Calculated properties

- As2O3 [P31c]: DFT-PBEsol lowest Γ-point phonon frequency excluding acoustic modes (imaginary reported as negative) 53.87 cm-1
- ordered CdGe0.5Si0.5N2 [I-4, tetragonal], lattice fixed to that of Zn2GeSiN4: r2SCAN+D3(BJ)-ATM lowest Γ-point phonon frequency excluding acoustic modes (imaginary reported as negative) 107.7 cm-1, ε∞ (isotropic average) 5.240, n∞ (orientational average) 2.289, Δn (ne − no) -0.026
- HfTiN2S [I4mm, tetragonal], biaxially strained by -1% in the (001) plane: DFT-HSE06 lowest Γ-point phonon frequency excluding acoustic modes (imaginary reported as negative) 51.39 cm-1
- YScPd2 [Fm-3m], on the lattice of YScCu2: DFT-PBEsol lowest Γ-point phonon frequency excluding acoustic modes (imaginary reported as negative) 83.18 cm-1, electron-phonon coupling parameter 0.445, mean free path of electrons at room temperature 6.680 nm
- ZnGeN2 [I-42d]: DFT-PBEsol lowest Γ-point phonon frequency excluding acoustic modes (imaginary reported as negative) 165.6 cm-1, ε∞ (isotropic average) 6.136, n∞ (orientational average) 2.477; vs measured: ZnGeN2 (alloy, P63mc): refractive index 2.35 (film, at 632.8 nm, rutile prism coupling)
- B2NP [P3m1, trigonal], biaxially strained by +3% in the (10-10) plane: PET-OMAD-S (machine-learned potential) lowest Γ-point phonon frequency excluding acoustic modes (imaginary reported as negative) 260.5 cm-1
- WRu2Ni [P4/mmm, tetragonal]: DFT-r2SCAN lowest Γ-point phonon frequency excluding acoustic modes (imaginary reported as negative) 113.8 cm-1
- K2MnCl4Br2 [I4/mmm, tetragonal], +2.4% equibiaxial strain in (001), other strain components zero: MACE-MPA-0 (machine-learned potential) lowest Γ-point phonon frequency excluding acoustic modes (imaginary reported as negative) -32.27 cm-1
- ordered Cs0.5Rb0.5AuO2 [Amm2, orthorhombic], under 3 GPa pressure: DFT-r2SCAN lowest Γ-point phonon frequency excluding acoustic modes (imaginary reported as negative) 41.56 cm-1
- HgZn4SSe4 [R3m], -0.5% biaxial strain in the (10-10) plane: DFT-PBEsol lowest Γ-point phonon frequency excluding acoustic modes (imaginary reported as negative) 21.23 cm-1
- MgCd4S5 [R3m], -1.2% biaxial strain in the (11-20) plane: DFT-r2SCAN lowest Γ-point phonon frequency excluding acoustic modes (imaginary reported as negative) 29.23 cm-1
- hcp Au [P6_3/mmc, hexagonal], +0.5% axial strain in the [11-20] direction: SevenNet-0 (machine-learned potential) lowest Γ-point phonon frequency excluding acoustic modes (imaginary reported as negative) 34.80 cm-1
- Hf6NiGe2 [P-62m, hexagonal], -1% axial strain in the [0001] direction: PET-OMAD-S (machine-learned potential) lowest Γ-point phonon frequency excluding acoustic modes (imaginary reported as negative) 93.37 cm-1
- Ge2Si [I-4m2, tetragonal]: DFT-PBEsol lowest Γ-point phonon frequency excluding acoustic modes (imaginary reported as negative) 79.91 cm-1, average lattice thermal conductivity at room temperature 47.50 W/m-K, 300 K lattice thermal conductivity (LTC) transverse to the c axis 51.20 W/m-K, direction-averaged lattice contribution to the thermal conductivity at room temperature with every element isotopically pure 54.13 W/m-K
- NiPtAl2 [P4/mmm, tetragonal]: optPBE-vdW lowest Γ-point phonon frequency excluding acoustic modes (imaginary reported as negative) 82.59 cm-1
- Bi2O2Se [I4/mmm, tetragonal]: PBE0 lowest Γ-point phonon frequency excluding acoustic modes (imaginary reported as negative) 21.26 cm-1
- NaPS [P2_1/m, monoclinic]: optPBE-vdW lowest Γ-point phonon frequency excluding acoustic modes (imaginary reported as negative) -65.93 cm-1
- CsCl-type RuSi [Pm-3m], -1.2% uniaxial strain along [111]: DFT-PBEsol lowest Γ-point phonon frequency excluding acoustic modes (imaginary reported as negative) 228.7 cm-1
- ordered HgS0.25Te0.75 [Amm2, orthorhombic]: Stillinger-Weber (force field) lowest Γ-point phonon frequency excluding acoustic modes (imaginary reported as negative) 39.47 cm-1
- PtNiCuAl3 [P4mm]: DFT-PBEsol lowest Γ-point phonon frequency excluding acoustic modes (imaginary reported as negative) 88.84 cm-1, basal-plane resistivity due to electron-phonon scattering at room temperature 11.24 μΩ cm, ρph(300 K) along c 17.42 μΩ cm, electron-phonon coupling parameter 0.501, mean free path of electrons at room temperature 12.23 nm
- tetragonal PtS: WC lowest Γ-point phonon frequency excluding acoustic modes (imaginary reported as negative) 105.4 cm-1
- CdInAlSe3Te [P1, triclinic]: DFT-PBEsol lowest Γ-point phonon frequency excluding acoustic modes (imaginary reported as negative) 53.52 cm-1
- Sn2PbSi [P3m1], at 1.5 GPa: PET-MAD-S 1.6 (machine-learned potential) lowest Γ-point phonon frequency excluding acoustic modes (imaginary reported as negative) 21.84 cm-1
- TiPtSi [F-43m, cubic], biaxially strained by -0.5% in the (001) plane: DFT-r2SCAN lowest Γ-point phonon frequency excluding acoustic modes (imaginary reported as negative) 258.5 cm-1, average lattice thermal conductivity at room temperature 30.23 W/m-K, 300 K lattice thermal conductivity (LTC) transverse to the c axis 30.28 W/m-K, c-axis lattice thermal conductivity at room temperature 30.15 W/m-K, direction-averaged lattice contribution to the thermal conductivity at room temperature with every element isotopically pure 31.70 W/m-K